Simulation summary

TaNb2W2Mo [Amm2, #38] / DFT (r2SCAN) / formation energy: -0.08 eV per atom
ScSbSe3 [P2_1/m, #11], -2% uniaxial strain along [100] / r2SCAN+D3(BJ) / lattice constant a: 6.856 Å / lattice constant b: 3.902 Å / lattice constant c: 9.706 Å / density: 5.162 g/cm³ / mean distance to the nearest neighbour: 2.670 Å / shortest distance from Sc to its first shell of neighbours: 2.698 Å
NbTiAl10 [P312] / DFT-PBEsol / formation energy: -0.20 eV per atom
Zr2GeS5Te [Cm] / r2SCAN+rVV10 / formation energy: -1.20 eV per atom
Mg4Cd2Te5Se [P1, #1] / hybrid DFT (HSE06) (remark: doubtful: it includes the strain energy of another functional's geometry) / energy of mixing from Mg2CdTe3 and Mg2CdSe3 in the Cc structure: 12.21 meV/atom
AgRhF4 [Cmmm, #65] / HSE06+D3(BJ) / formation energy: -1.46 eV per atom
BaSb2B2O7 [R32] / AM05 / volume: 13.8 Å³ per atom
B-ditantalum pentoxide [C2/c, #15], at 6 GPa / HISS / calculated smallest direct gap: 5.814 eV; vs measured: Ta2O5 (Amm2) at ambient pressure: band gap 4.0 eV (powder, diffuse reflectance)
ZrTiB4 [P6/mmm, #191] / DFT (r2SCAN) / density of states within about 0.2 eV of the Fermi level: 0.120 states/eV per atom / Drude plasma energy (mean over directions): 4.085 eV / Drude plasma energy (in the basal plane): 4.266 eV / Drude plasma energy (along c): 3.697 eV / resistivity times mean free path, ρλ (mean over directions): 22.69 10⁻¹⁶ Ω m² / resistivity times mean free path, ρλ (in the basal plane): 20.28 10⁻¹⁶ Ω m²
LaAu4Pd [F-43m, #216] / TM / formation energy: -0.46 eV per atom
ZrO2 [P42/nmc] / AM05 / mean electronic relative permittivity: 5.538 / long-wavelength refractive index (mean over directions): 2.353 / birefringence (extraordinary less ordinary index): -0.147; vs measured: electronic permittivity 4.9 (tetragonal, average over directions); ZrO2 (baddeleyite, P21/c): size of the birefringence 0.07 (greatest minus least index); ZrO2 (tetragonal, P42/nmc): refractive index 2.05 (film, visible region, approximate)
BSeF [Amm2, #38] / rVV10 / calculated smallest direct gap: 2.320 eV